Computed values

Compound & Symmetry & Case & Method & Result & experimental value \\
\hline
cubic GeTe (germanium telluride) & F-43m, cubic & - & r2SCAN+rVV10 & enthalpy of formation 0.31 eV/atom & GeTe (R3m): formation enthalpy = -33.5 kJ/mol, or -0.174 eV/atom \\
monoclinic Mg3Cu5O8 & Pm, monoclinic & - & DFT-PBEsol & magnetic moment 0.14 μB/atom & - \\
rhombohedral GaAlO3 & R3c, rhombohedral & - & PBE+D3 & theoretical minimum direct energy gap 3.684 eV & GaAlO3 (alloy, R-3c): band gap = 6.45 eV (film, XPS energy-loss onset) \\
monoclinic MgCdZn2Te4 & Pm, monoclinic & - & PET-OMAD-S+D3(BJ) (machine-learned potential) & bulk modulus B 47 GPa & - \\
cubic Na3LiCl4 & P-43m, cubic & - & DFT (LDA) & atomic volume 25.0 Å^3/atom & - \\
thallium indium disulfide-III & - & - & DFT-HSE06 & theoretical minimum direct energy gap 1.954 eV & TlInS2 (monoclinic layered, C2/c): smallest direct gap = 2.28 eV (300 K, optical measurements) \\
monoclinic HfZr2O6 & C2, monoclinic & uniaxially strained by -2.4% along [100] & DFT-PBEsol & theoretical minimum direct energy gap 4.684 eV & - \\
orthorhombic Sc3InN4 & Pmmm, orthorhombic & - & DFT-PBE & atomic volume 11.9 Å^3/atom & - \\